DFT results

Calculations on antifluorite rubidium oxide (at 2 GPa) with WC yield an atomic volume of 23 A^3/atom. Experimentally, Rb2O (Fm-3m) at ambient pressure has a volume of 25.52 Å³/atom (diffraction).
Calculations on Mn2Rh5Cu (I4/mmm) (at 4 GPa) with DFT-PBEsol (remark: not the ground state) yield an atomic volume of 13 A^3/atom.
With DFT (r2SCAN), we obtain for monoclinic As4Ga3In5P4 (Cm) (+1% biaxial strain in the (010) plane) an atomic volume of 25 A^3/atom.
With r2SCAN+D3(BJ), we obtain for trigonal NbPt4Se8Te2 (P3m1) an atomic volume of 22 A^3/atom.